First-principles data

formula  symmetry  theory  remark  result  measured
monolayer MoTe2 on HfTe2  -  r²SCAN+rVV10 with HSE06 band edges  this method failed a lab check: a barrier's change between two contacts, against spectra  n-type Schottky barrier height 1.07 eV; p-type Schottky barrier height 0.304 eV  -
Fe₂B(001) [I4/mcm]/BeSe(100) [F4̄3m]  -  r²SCAN+rVV10  -  shortest interfacial contact distance 2.05 angstrom; interface dipole (ID) -1.09 eV  -
NbIr₃(110) [Pm3̄m]/Si₃N₄(101̄0) [P31c]  -  r²SCAN+rVV10  this method failed a lab check: work of separation  work of separation W_sep 3.42 J m-2  -
monolayer ZrS2 on IrO2(110)  -  r²SCAN+rVV10  -  work of adhesion W_adh for rigid separation 0.389 J m-2; vertical separation dz at the interface 2.26 angstrom; WF of the contact 6.04 eV; VL shift on addition of the two-dimensional layer -0.135 eV  -
BaMg2O3  P-3m1  r²SCAN  -  cell volume per atom 13 A^3/atom  -
LaPb₃(110) [Pm3̄m]/Ca₃AsN(100) [Pnma]  -  r²SCAN+rVV10  -  shortest interfacial contact distance 2.35 angstrom; interface dipole (ID) 2.37 eV  -
CdCN₂(011̄2) [R3̄m]/MgSe(100) [Fm3̄m]  -  r²SCAN+rVV10 with HSE06 band edges  -  valence-band edge of CdCN₂ above that of MgSe -0.829 eV; conduction-band edge of CdCN₂ above that of MgSe 0.232 eV  -
R-3m YOF(0001) on P63/mmc BN(0001)  -  r²SCAN+rVV10  -  work of separation W_sep 0.312 J m-2; shortest interfacial contact distance 2.92 angstrom; interface dipole (ID) 0.0426 eV  -
Rb₂LaNb₂O₇Cl  P4/mmm, no. 123  r²SCAN  -  cell volume per atom 18 A^3/atom  volume 17.33 Å³/atom (diffraction)
SiC(110) [F4̄3m]/AlSb(110) [F4̄3m]  -  r²SCAN+rVV10 with HSE06 band edges  -  valence-band edge of SiC above that of AlSb -0.937 eV; conduction-band edge of SiC above that of AlSb -0.268 eV  -
Ag₃Sn(001) [Pmmn]/La₂SiO₅(101̄) [P2₁/c]  -  r²SCAN+rVV10  this method failed a lab check: work of separation  work of separation W_sep 0.669 J m-2  -
Nd₂O₂Te(103) [I4/mmm]/CdZnTe₂(112) [P4̄m2] [zincblende (110)]  -  r²SCAN+rVV10 with HSE06 band edges  4f levels left out  valence-band edge of Nd₂O₂Te above that of CdZnTe₂ -0.398 eV; conduction-band edge of Nd₂O₂Te above that of CdZnTe₂ 0.245 eV  -